| compound | symmetry | system | functional | result | expt. |
|---|---|---|---|---|---|
| tetragonal GaAg2Zr | #139 | - | PBEsol | stiffness matrix element C13 111.2 GPa; stiffness matrix element C33 121.8 GPa; stiffness matrix element C44 35.20 GPa; direction-averaged Drude plasma frequency 4.138 eV; ħω_p,ab 4.131 eV; Drude plasma energy ħω_p along the c axis 4.152 eV | - |
| monoclinic CdCa2IBr5 | #8 | - | rVV10 | cell volume per atom 32.6 A^3/atom | - |
| trigonal ZrMg2N2 | #164 | uniaxial [0001] strain of -1% | HSE06 | DOS within ~0.2 eV of E_F 0.168 states/eV per atom; E_strain 1.051 meV atom⁻¹; tension-positive uniaxial stress -2.437 GPa | - |
| 6H-SiC | P63mc | at 5 GPa | PET-OMat-S (machine-learned potential) | cell volume per atom 10.3 A^3/atom | SiC (6-layer polytype, P63mc) at ambient pressure: volume 10.36 Å³/atom (diffraction) |